LDA predicts that MnP-type vanadium(II) sulfide (uniaxial [100] strain of -0.8%) has a density of states N(E) averaged over approximately EF ± 0.2 eV of 0.935 states/eV per atom.
HSE predicts that cubic BaSrCrNbO6 (space group F-43m) (ferromagnetic configuration) has a highest spin magnetic moment among all atomic sites of 2.810 μB.
r²SCAN predicts that Ba2LuO3F (space group P4/nmm) has a hole effective mass (harmonic mean over directions) of 1.431 m_e.
SCAN gives trigonal RaMnTeO6 (space group P312) (pressurized to 2 GPa) a hole effective mass (harmonic mean over directions) of 2.504 m_e and a highest spin magnetic moment among all atomic sites of 2.710 μB.
HSE predicts that In5Ga3As8 (space group Pm) has a calculated direct gap Eg,dir of 0.456 eV.
HSE predicts that PbCdSe2 (space group P3m1) (at 6 GPa) has a calculated band-gap energy of 1.08 eV.
GGA-PBEsol predicts that A-type scandium(III) oxide has an atomic volume of 10.9 Å3/atom. When Sc2O3 (Ia-3) is measured, the volume is 11.92 Å³/atom (diffraction).
GGA-PBEsol gives hexagonal CsTaBr3 (space group P6_3/mmc) (constrained to the CsTaCl3 lattice) (remark: doubtful: the k-mesh, or the interpolation on it, may be too coarse) a density of states N(E) averaged over approximately EF ± 0.2 eV of 0.282 states/eV per atom.
HSE gives PtNi6Cu (space group P4/mmm) an atomic volume of 12.1 Å3/atom.
SOGGA11 predicts that orthorhombic Mn5Co6Si (space group Immm) has a density of states N(E) averaged over approximately EF ± 0.4 eV of 0.782 states/eV per atom, a degree of spin polarisation around EF of 57.73 % and a highest spin magnetic moment among all atomic sites of 2.694 μB.
r²SCAN predicts that Pd2Ni3B2 (space group C2/m) has a formation energy from the elements of -0.23 eV per atom.
r²SCAN gives tetragonal WGe2 (tungsten digermanide) (space group I4/mmm) (+2.4% isotropic strain within the (001) plane) a density of states N(E) averaged over approximately EF ± 0.2 eV of 0.184 states/eV per atom, a mean Fermi speed of 4.350 10⁵ m/s, an energy difference ΔE with respect to the unstrained lattice of 21.97 meV/atom and an avg. in-plane stress (+ = tension) of 9.346 GPa.
rMS-RPBEl predicts that tetragonal NbPdAg (space group I4mm) (constrained to the ZrPdAg lattice) has a mean Fermi speed of 1.594 10⁵ m/s.
r²SCAN predicts that layered perovskite strontium pyroniobate (space group Cmc2_1) (-3% isotropic strain within the (001) plane) has a lattice parameter along the a axis of 3.846 Å, a b lattice parameter of 26.10 Å, a lattice parameter c of 5.927 Å, a density of 5.283 g/cm³, a mean nearest-neighbour (NN) spacing of 1.995 Å and a minimum first-shell coordination distance d_min of O of 1.803 Å. Measurements on Sr2Nb2O7 (Cmc21) find a = 3.933, b = 26.726, c = 5.683 Å (diffraction, on the paper's own axes). Measurements on unstrained Sr2Nb2O7 (Cmc21) find a density of 5.206 g/cm³ (from XRD lattice parameters).
r²SCAN gives monoclinic V4CuAgGa2 (space group Pm) a formation energy from the elements of -0.05 eV per atom.
LAK gives tetragonal AuCu2Al (space group P4/mmm) a density of states N(E) averaged over approximately EF ± 0.2 eV of 0.282 states/eV per atom and a mean Fermi speed of 11.15 10⁵ m/s.
r²SCAN gives In4GeSb2Se (space group I-42m) (remark: doubtful: two programs disagree under PBEsol) a density of 5.462 g/cm³.
PBEsol+U predicts that trigonal PbMnZnF6 (space group P312) has a highest spin magnetic moment among all atomic sites of 4.664 μB.
HISS predicts that orthorhombic TiNbRh6In4 (space group Cmmm) has a density of states N(E) averaged over approximately EF ± 0.4 eV of 0.383 states/eV per atom.
GGA-PBEsol gives Ba3Sr3Ir3Al2Ga (space group Cm) (+0.8% uniaxial strain along [010]) a density of states N(E) averaged over approximately EF ± 0.4 eV of 0.834 states/eV per atom, an energy difference ΔE with respect to the unstrained lattice of 0.116 meV/atom and a uniaxial stress σ (positive in tension) of 0.172 GPa.
optB88-vdW predicts that orthorhombic Y3InS6 (space group Cmc2_1) (remark: doubtful: it includes the strain energy of another functional's geometry) has a formation energy from the elements of -2.08 eV per atom.
HSE03 gives cubic Rb2CsRuF6 (space group Fm-3m) a magnetic moment per atom of 0.10 μB per atom.
r²SCAN gives tetragonal CoOF (cobalt(III) oxyfluoride) (space group P4_12_12) (constrained to the TiOF lattice) a magnetic moment per atom of 1.33 μB per atom.
HISS predicts that LaNi4Ga2Al (space group R-3m) has a density of states N(E) averaged over approximately EF ± 0.2 eV of 0.462 states/eV per atom.
PBEsol+D3(BJ) gives trigonal SnCd3STe3 (space group P3m1) a calculated band-gap energy of 0.00 eV.
r2SCAN+rVV10 gives MgGeIn2O5 (space group P3m1) an atomic volume of 12.5 Å3/atom.
SevenNet-l3i5 (machine-learned potential) predicts that IrCuS4 (space group Cmmm) has an atomic volume of 17.7 Å3/atom.
r²SCAN gives rhombohedral TaGaO2 (space group R-3m) an atomic volume of 12.9 Å3/atom.
EAM (force field) gives Fe3CoPt2 (space group P2/m) (-3.6% biaxial strain in the (010) plane) an energy difference ΔE with respect to the unstrained lattice of 24.63 meV/atom and an avg. in-plane stress (+ = tension) of -8.712 GPa.
r2SCAN+D3(BJ) gives triclinic C10H6Cl6N2O2 (space group P-1) (remark: doubtful: it includes the strain energy of another functional's geometry) a formation energy from the elements of -0.29 eV per atom.
EAM (force field) gives orthorhombic NiPd3Au3Al (space group Ama2) (remark: doubtful: it relaxed to a cell whose proportions differ from the given one's by over 8%) a G_VRH of 39.03 GPa, a Young's modulus (Voigt–Reuss–Hill average) of 108.0 GPa, a highest zone-center phonon frequency of the computed cell of 272.8 cm^-1, an energy relative to the ordered C2/c structure of -3.265 meV/atom, a Poisson's ratio νH in the Hill approximation of 0.384 and an isotropic aggregate VP of 3.933 km/s.
TASK gives CaCdPH (space group P63mc) (-2% biaxial strain in the (0001) plane) an electron effective mass m* of 0.45 m_e.